GGA-PBE predicts that AlSb [Cmcm] (-3% uniaxial strain along [010]) has a calculated energy gap of 0.00 eV. In the lab, unstrained AlSb (phase not stated) shows a band gap of 1.6 eV (indirect, approximate absorption edge, optical absorption).

r2SCAN+D4 predicts that a sheet of InSe (+1% biaxial strain in its plane) has a calculated energy gap of 1.83 eV.

SevenNet-l3i5 (machine-learned potential) predicts that AlGaNP [Pmc2$_1$] (biaxial ε$_∥$ = -0.75%, (001) plane) has a volume per atom of 15.0 A^3/atom.

revPBE+D3(BJ) predicts that AgAlSSe [R3m] (biaxial ε$_∥$ = -1.5%, (0001) plane) has a lowest zone-centre optic mode frequency (negative when imaginary) of 21.63 cm-1.

PET-OMat-S (machine-learned potential) gives MgMnS$_2$ [P$\bar{4}$m2] a ΔE$_f$ of -0.99 eV/atom.

GGA-PBEsol gives BrClCs$_2$ [P4/mmm] ((001) in-plane biaxial strain of +3.6%, no out-of-plane cell relaxation) an E$_{strain}$ of 10.01 meV atom⁻¹ and a mean in-plane stress σ$_∥$ (positive = tensile) of 1.299 GPa.

PET-MAD-S 1.6 (machine-learned potential) gives GeHfO$_8$PbSi [P$\bar{1}$] a volume per atom of 10.8 A^3/atom.

PET-OMat-S+D3(BJ) (machine-learned potential) gives Cs4CdPb3Br12 [Im-3m] (+2.4% biaxial strain in the (001) plane) a volume per atom of 41.2 A^3/atom.

DFT-LDA gives GeHfO$_4$ [Cmmm] (biaxial ε$_∥$ = -1.6%, (010) plane) a calculated energy gap of 1.74 eV.

GGA-PBE gives HfTi4N5 [Immm] (at 4 GPa) a density of electronic states g(E) within roughly 0.2 eV on either side of the Fermi level of 0.410 states/eV per atom.

WC gives ReTaTe$_4$ [P$\bar{3}$m1] (pressurized to 6 GPa) a density of electronic states g(E) within roughly 0.4 eV on either side of the Fermi level of 0.778 states/eV per atom.

GGA-PBE predicts that O$_6$RuSr$_2$Ti [I4/m] has a volume per atom of 12.2 A^3/atom.

DFT-LDA gives Ga$_2$SSe [P$\bar{6}$m2] a ΔE$_f$ of -0.65 eV/atom.

GGA-PBEsol gives GaN$_2$Sc [P4/mmm] a volume per atom of 10.5 A^3/atom.

HSE06@PBE gives N$_2$OZr$_2$ [P1] a calculated smallest direct gap of 3.280 eV.

rVV10 gives GaN$_4$Sc$_3$ [I4/mmm] a calculated energy gap of 0.60 eV.

rigid-ion Morse (force field) predicts that rutile O$_2$Ti [P4$_2$/mnm] has a bulk modulus B of 227 GPa. In experiments on O2Ti (P42/mnm), the bulk modulus is 213 GPa (Hill average of measured elastic constants).

DFT-LDA predicts that HfS$_2$Te$_2$W [P$\bar{6}$m2] has a density of electronic states g(E) within roughly 0.2 eV on either side of the Fermi level of 0.465 states/eV per atom.

GGA-PBEsol predicts that CoFeNi [Amm2] has a cell parameter a of 4.044 Å, a lattice constant b of 2.451 Å, a cell length c of 12.88 Å, a density of 9.028 g/cc, a ⟨d$_{NN}$⟩ of 2.450 Å and a minimum first-shell distance around Ni of 2.447 Å.

PBE+D3+SOC gives AgCu$_5$I$_6$ [Pm] an electron effective mass of 0.16 m_e.

GGA-PBEsol gives CGe$_2$Si$_3$ [Cm] (biaxial ε$_∥$ = -1%, (010) plane) a density of electronic states g(E) within roughly 0.4 eV on either side of the Fermi level of 0.148 states/eV per atom, an E$_{strain}$ of 2.155 meV atom⁻¹ and a mean in-plane stress σ$_∥$ (positive = tensile) of -1.922 GPa.

GGA-PBE gives C$_3$Hf$_2$Nb [P$\bar{3}$m1] (at the lattice parameters of Ta$_2$NbC$_3$) a N(E$_F$) of 0.251 states/eV per atom.

optB88-vdW gives BNi$_3$ [Pnma] (pressurized to 3 GPa) a volume per atom of 9.3 A^3/atom. When BNi3 (Pnma) at ambient pressure is measured, the volume is 9.48 Å³/atom (293 K, diffraction).

DFT-LDA gives CdHgS$_3$Zn [Imm2] a calculated smallest direct gap of 0.565 eV.